{"formula": "Au3NaRb2Sb2", "sg": "R-3m", "xc": "r²SCAN+rVV10", "energy of formation [eV per atom]": -0.39}
{"formula": "Al2WN4", "sg": "Fd-3m", "xc": "r²SCAN", "energy of formation [eV per atom]": -1.02}
{"formula": "beta-GaO(OH)", "sg": "Pmn21", "xc": "r²SCAN+rVV10", "energy of formation [eV per atom]": -1.77, "experiment": "GaO(OH) (Pnma): formation enthalpy -705.1 kJ/mol (powder, from solubility measurements and heat-capacity entropy)"}
{"formula": "KAuF6", "sg": "R-3", "xc": "r²SCAN", "energy of formation [eV per atom]": -1.64}
{"formula": "MoPb2O4F2", "sg": "Aea2", "xc": "r²SCAN+rVV10", "energy of formation [eV per atom]": -2.17}
{"formula": "sodium auride", "sg": "P63/mmc", "xc": "GGA-PBEsol", "energy of formation [eV per atom]": -0.28}
{"formula": "TlAlF4", "sg": "P4/mmm", "xc": "r²SCAN+rVV10", "energy of formation [eV per atom]": -3.28}
{"formula": "antimony(III) bromide", "sg": "R3c", "xc": "r²SCAN+D3", "energy of formation [eV per atom]": -0.64, "experiment": "SbBr3 (orthorhombic): formation enthalpy -259.4 kJ/mol (298 K)"}
{"formula": "Ni2YbP2", "sg": "I4/mmm", "xc": "r²SCAN", "energy of formation [eV per atom]": -1.04}
{"formula": "InZnPS", "sg": "R3m", "xc": "HSE06", "energy of formation [eV per atom]": -0.59}
{"formula": "Li2ScAl", "sg": "I4/mmm", "xc": "r²SCAN", "energy of formation [eV per atom]": -0.04}
{"formula": "Cu2Sr3Si4", "sg": "P-62m", "xc": "r²SCAN+rVV10", "energy of formation [eV per atom]": -0.50}
{"formula": "CaSnGe4Te6", "sg": "Cm", "xc": "rev-vdW-DF2", "energy of formation [eV per atom]": -0.36}
{"formula": "CaSiP2", "sg": "Fdd2", "xc": "r²SCAN+rVV10", "energy of formation [eV per atom]": -0.81}
{"formula": "ScNaRb2Cl6", "sg": "Fm-3m", "xc": "r²SCAN+rVV10", "energy of formation [eV per atom]": -2.42}
{"formula": "lithium aluminum molybdate", "sg": "P-3m1", "xc": "r²SCAN", "energy of formation [eV per atom]": -2.38}
{"formula": "BaAu2Sn2", "sg": "P4/nmm", "xc": "r²SCAN", "energy of formation [eV per atom]": -0.64}
{"formula": "InZrS2", "sg": "R-3m", "xc": "r²SCAN", "energy of formation [eV per atom]": -1.29}
{"formula": "SrP3", "sg": "C2/m", "xc": "r²SCAN", "energy of formation [eV per atom]": -0.78}
{"formula": "Zr2Sc2YSi3", "sg": "Cmcm", "xc": "r²SCAN", "energy of formation [eV per atom]": -0.80}
{"formula": "WLi4O5", "sg": "P-1", "xc": "r²SCAN+U", "energy of formation [eV per atom]": -2.37}
{"formula": "PdNiLiGe", "sg": "Pnma", "xc": "r²SCAN", "energy of formation [eV per atom]": -0.42}
{"formula": "SrAuTeF", "sg": "P4/nmm", "xc": "r²SCAN+rVV10", "energy of formation [eV per atom]": -2.04}
{"formula": "Zr2ScTe", "sg": "I-4", "xc": "r²SCAN", "energy of formation [eV per atom]": -0.64}
{"formula": "NF8Br", "sg": "I-4", "xc": "r²SCAN+D4", "energy of formation [eV per atom]": -0.62}
{"formula": "Ni2CaP2", "sg": "I4/mmm", "xc": "r²SCAN", "energy of formation [eV per atom]": -0.93}
{"formula": "BaPoB2O6", "sg": "R-3", "xc": "GGA-PBEsol", "energy of formation [eV per atom]": -2.24}
{"formula": "PbCl2-type thorium disulphide", "xc": "HSE06", "energy of formation [eV per atom]": -2.23, "experiment": "formation enthalpy -626.3 kJ/mol, or -2.164 eV/atom (298 K)"}
{"formula": "IrAs2", "sg": "Pa-3", "xc": "r²SCAN", "energy of formation [eV per atom]": -0.36}